Simulation summary

| Formula | Symmetry | Case | Theory | Remark | Highest zone-center phonon [cm-1] | observed |
|---|---|---|---|---|---|---|
| Ga1 In3 S1 Se3 | P3m1 | biaxial ε<sub>∥</sub> = -3%, (0001) plane | PET-MAD-S 1.6+D3(BJ) (machine-learned potential) | without LO-TO splitting | 308 | - |
| Ru2 Sn2 Th1 | I4/mmm | - | PET-OMat-S (machine-learned potential) | without LO-TO splitting | 252 | - |
| hcp cadmium metal | P6<sub>3</sub>/mmc | biaxial ε<sub>∥</sub> = -3%, (10-10) plane | DFT-PBEsol | without LO-TO splitting | 115 | - |
| O6 Sn1 Sr2 Ti1 | P4/mmm | - | PET-OMAD-S (machine-learned potential) | without LO-TO splitting | 793 | - |
| PdAg3 | I4/mmm | - | EAM (force field) | without LO-TO splitting | 186 | - |
| Cu1 Ga1 Na1 S3 | Imm2 | - | MACE-MPA-0 (machine-learned potential) | without LO-TO splitting | 359 | - |
| Ge1 O6 Si1 Zr1 | P2 | - | SevenNet-0 (machine-learned potential) | without LO-TO splitting | 1053 | - |
| N2 Nb1 V1 | Pmm2 | under biaxial strain of +1.6% in the (001) plane, other dimensions fixed | SevenNet-l3i5 (machine-learned potential) | without LO-TO splitting | 596 | - |
| Al1 In1 S3 | Cm | -3% strain along the [010] axis, no transverse cell relaxation | PBE+D3(BJ) | without LO-TO splitting | 414 | - |
| ReO3 | P6322 | - | DFT-r2SCAN | without LO-TO splitting | 916 | - |
| hafnia | P4<sub>2</sub>/nmc | +2% strain along the [001] axis, no transverse cell relaxation | DFT-PBEsol | without LO-TO splitting | 664 | unstrained HfO2 (P21/c): highest zone-centre phonon = 773 cm⁻¹ (Raman scattering) |
| LiRh2As | Fm-3m | - | DFT-PBEsol | without LO-TO splitting | 441 | - |